Formula; Symmetry; System; Theory; Remark; Volume [Å³ per atom]; measured
glaserite-type K3YV2O8; -; -; BEEF-vdW; -; 17.3; volume 16.37 Å³/atom (293 K, diffraction)
W2RuPt; P4/mmm; -; PET-OMAD-S (machine-learned potential); -; 14.8; -
La2Rh2Ag; P2/m; -; r²SCAN; -; 23.7; -
Cs2BiOF5; I4mm; -; r²SCAN; doubtful: two programs disagree under PBEsol; 22.6; -
YScAl2N4; C2/m; -1.2% biaxial strain in the (010) plane; r²SCAN; -; 10.5; -
NaAgCdGeO4; I-4; -; HSE06; -; 14.8; -
In3GaNAs3; P3m1; -; r2SCAN+SOC; -; 23.6; -
BeZnS2; P-4m2; -1.5% biaxial strain parallel to (001); WC; -; 16.4; -